We ran PBEsol on CeCoGeH [P4/nmm, tetragonal] (-2.4% biaxial strain in the (110) plane, other dimensions held) and found that its strain energy is 14.49 meV/atom and its avg. in-plane stress (+ = tension) is -6.905 GPa.
We ran HSE06+BSE on Sc5AlB2N8 [P3m1] (at 3 GPa) and found that its n at 589 nm including e–h interaction is 2.634.
When Ag7Zr6F31 [R-3, rhombohedral] (-0.5% uniaxial strain along [11-20]) is calculated with PET-OMat-S (machine-learned potential), the mean atomic volume is 13.1 Å^3/atom. Experimentally, unstrained Ag7Zr6F31 (R-3) has a volume of 12.61 Å³/atom (diffraction).
When Hf5Fe4Ge [P4/mmm] is calculated with LDA, the mean atomic volume is 15.1 Å^3/atom.
We ran r²SCAN on MoP2 [Cmc2_1, orthorhombic] (+1.6% biaxial strain in the (001) plane) and found that its electronic density of states near the Fermi level (within about 0.2 eV) is 0.174 states/eV per atom, its strain energy is 8.822 meV/atom and its avg. in-plane stress (+ = tension) is 5.805 GPa.
We ran r²SCAN on AgAlGeS4 [C2] and found that its mean atomic volume is 22.6 Å^3/atom.
When V6CrGe [Pm-3, cubic] is calculated with PET-OMat-S (machine-learned potential), the mean atomic volume is 13.3 Å^3/atom.
We ran GW (G0W0 from r2SCAN) on C4H10F4GeS2 [P2_1/c, monoclinic] (at 6 GPa) and found that its calculated band gap is 7.47 eV.
When HfSn3S7Te [P3m1, trigonal] is calculated with rev-vdW-DF2, the electronic density of states near the Fermi level (within about 0.4 eV) is 0.210 states/eV per atom.
We ran LDA+SOC on U2Hf [P6/mmm, hexagonal] (remark: without LO-TO splitting) and found that its highest Γ-point phonon frequency is 146 1/cm.
We ran PBEsol on CaK2Se2 [P-3m1, trigonal] (-0.8% biaxial strain in the (10-10) plane) and found that its average electron effective mass is 0.25 m_e.
We ran MACE-MPA-0 (machine-learned potential) on Nb2RuIrO8 [Imm2, orthorhombic] and found that its Hill shear modulus is 64.32 GPa, its Hill Young's modulus EH is 176.9 GPa, its νH is 0.375, its polycrystalline longitudinal elastic wave velocity vl is 6.685 km s⁻¹, its speed of sound (shear waves, polycrystal) is 2.986 km s⁻¹ and its Debye temperature (elastic) is 442.5 K.
When GeBr4 [I-42m] (at 6 GPa) is calculated with r2SCAN+D3(BJ)-ATM, the average electron effective mass is 0.63 m_e.
When LaAu2SbAs [P4/nmm, tetragonal] (on the lattice of LaPd2SbAs) is calculated with AM05, the calculated band gap is 0.00 eV.
We ran PET-MAD-S 1.6+D3(BJ) (machine-learned potential) on C6H5IN2 [P-1, triclinic] and found that its heat of formation is -0.02 eV atom⁻¹.
When YNiIn [C2/m, monoclinic] is calculated with r²SCAN, the Debye temperature (elastic) is 274.7 K.